Simulation summary

compound & space group & system & experiment & method & remark & conduction band minimum below the vacuum level [eV] \\
\hline
brookite TiO2 & Pbca & (010) surface, 13.8 Å film & TiO2 (phase not stated): electron affinity = 4.1 eV (from conduction band minimum versus vacuum) & rSCAN & - & 5.55 \\
CaGa₂Sb₂ (112̄0) surface & R3̄m, no. 166 & film thickness 8.7 Å & - & DFT (PBE) & - & 3.71 \\
beta-Ga₂O₃ (100) surface & C2/m, no. 12 & film thickness 18.2 Å & electron affinity = 4 eV (single crystal, (100) face, photoemission spectroscopy) & SCAN & - & 4.94 \\
In₃P₂Sb (010) surface & Imm2, no. 44 & film thickness 12.9 Å & - & PBEsol+D3(BJ) & - & 3.89 \\
alpha-GaN (101̄0) surface & - & film thickness 5.5 Å & electron affinity = 4.06 eV ((10-10) face, scanning tunnelling spectroscopy in vacuum) & DFT (PBEsol) & - & 3.87 \\
In₃P₂As (112̄0) surface & P3m1, no. 156 & film thickness 4.2 Å & - & DFT (PBE) & - & 3.42 \\
InGa2Al2Sb5 & R3m & (11-20) surface, 4.4 Å film & - & r2SCAN meta-GGA & - & 3.71 \\
ordered MoTe₀.₇₅S₀.₂₅Se & - & sheet & - & DFT-LDA & doubtful & 3.99 \\
LuF3 & P-3m1 & (10-10) surface, 9.9 Å film & - & PBE+D3(BJ) & - & 2.17 \\
alpha-GeSe & Pnma, no. 62 & sheet, 2 layers thick & GeSe (Pnma): electron affinity = 4.27 eV (ionisation energy less the band gap) & rev-vdW-DF2 & - & 3.70 \\
InGaZnO4 & R3m & (11-20) surface, 6.6 Å film & - & DFT (PBEsol) & - & 4.74 \\
BaSrNF & R3m & (11-20) surface, 5.8 Å film & - & DFT (PBEsol) & - & 1.85 \\
GeSiO4 & I41md & (110) surface, 6.5 Å film & - & HSE06@PBE & - & 5.22 \\
B4 MgSe (112̄0) surface & - & film thickness 8.4 Å & - & HSE06@PBE & - & 3.18 \\
β-Si₃N₄ (0001) surface & - & film thickness 5.8 Å & Si3N4 (amorphous): electron affinity = 2.1 eV & PBE+D3(BJ) & - & 3.62 \\
Bi₂Sb₄Se₃Te₆ & C2/m, no. 12 & sheet, 1 ML & - & PBE+D3(BJ) & - & 4.29 \\